Compound  Space group  System  Functional  Remark  Top optical phonon [cm-1]  expt.
ordered Ta₀.₂₅Nb₀.₇₅VAl  Pmm2, orthorhombic  -0.5% (001) biaxial strain  GGA-PBEsol  without LO-TO splitting  517  -
D03 Fe₃Ge  -  +3% (110) biaxial strain  MACE-MPA-0 (machine-learned potential)  without LO-TO splitting  248  -
TiRuO₃  R3̄, rhombohedral  -  r²SCAN  without LO-TO splitting  620  -
BeCdGe₂As₄  I4̄, tetragonal  under uniaxial strain of -1% in the [001] direction  r²SCAN  without LO-TO splitting  470  -
Mg2Zn3S4Te  R3m  -  r²SCAN  without LO-TO splitting  402  -
Ag₂CO₃  P2₁/m, monoclinic  [001], [010] shear strain component = +1.5%  r²SCAN  without LO-TO splitting  1515  -
Pd2CuAl3  P-3m1  -  EAM (force field)  without LO-TO splitting  255  -
CaRhGa₃  I4mm, tetragonal  -  GGA-PBEsol  without LO-TO splitting  249  -
CaTlO₆I  P312, trigonal  using the BaTlO₆I cell parameters  r²SCAN  without LO-TO splitting  633  -
Sc₃Zn₂Ga  P3̄m1, trigonal  -1.6% (0001) biaxial strain  PET-OMat-S (machine-learned potential)  without LO-TO splitting  243  -
Al₂CS  I4̄2d, tetragonal  -  PET-OMAD-S (machine-learned potential)  without LO-TO splitting  760  -
CsRbCdBe₂O₄  Cm, monoclinic  -  GGA-PBEsol  without LO-TO splitting  841  -
wurtzite CdO  -  -  GGA-PBEsol  without LO-TO splitting  433  CdO (rocksalt, Fm-3m): highest zone-centre phonon = 262 cm⁻¹ (infrared measurements)
Ag2AuTlTiTe4  P-42m  -  GGA-PBEsol  without LO-TO splitting  268  -
B2 IrAl  Pm3̄m, cubic  -  HSE12  without LO-TO splitting  296  -
BaMgO2  P4/nmm  -  MACE-MPA-0+D3(BJ) (machine-learned potential)  without LO-TO splitting  525  -
NbF₂Cl₂  P2/c, monoclinic  external pressure of 4.5 GPa  rVV10  without LO-TO splitting  517  -
PN₂F₅  P1, triclinic  external pressure of 1.5 GPa  HSE06+D3(BJ)  without LO-TO splitting  2480  -
LaRu₂Ge₂  I4/mmm, tetragonal  -  HSE06  without LO-TO splitting  296  -
Ti₃Mn₂Fe  P4/mmm, tetragonal  -3% (001) biaxial strain  r²SCAN  doubtful; without LO-TO splitting  327  -
B2 ScPt  -  -  GGA-PBEsol  without LO-TO splitting  169  -
Ti₃Sn  Pm3̄m, cubic  -1.6% (001) biaxial strain  HSE06  without LO-TO splitting  272  -
Ti₆N  P3̄1m, trigonal  +1% (0001) biaxial strain  PET-OMat-S (machine-learned potential)  without LO-TO splitting  537  -
NiAs-type ScTe  -  uniaxial strain ∥ [11̄00]: +2%, transverse dimensions constant  r²SCAN  without LO-TO splitting  204  -
Sc₂Ni₂Te  P6̄m2, hexagonal  -  GGA-PBEsol  without LO-TO splitting  272  -
Rb2PdS2  Immm  +0.5% uniaxial strain along [100]  r²SCAN  without LO-TO splitting  315  -
Na₃BiSe₄  Cmmm, orthorhombic  -  PET-OMAD-S (machine-learned potential)  without LO-TO splitting  199  -
LaFeGe₃  I4mm, tetragonal  biaxially strained by -2.25% in the (001) plane, cell otherwise fixed  r²SCAN  without LO-TO splitting  319  -
CdSnSiO₅  C2/c, monoclinic  -  r²SCAN  without LO-TO splitting  958  -
TiNb₅  Cmmm, orthorhombic  external pressure of 2.5 GPa  GGA-PBEsol  without LO-TO splitting  227  -
hcp Ba  P63/mmc  -  PET-OMAD-S (machine-learned potential)  without LO-TO splitting  68  -
ordered Mg₀.₂Hg₀.₈S₀.₂Te₀.₈  I4̄m2, tetragonal  external pressure of 6 GPa  r²SCAN  without LO-TO splitting  303  -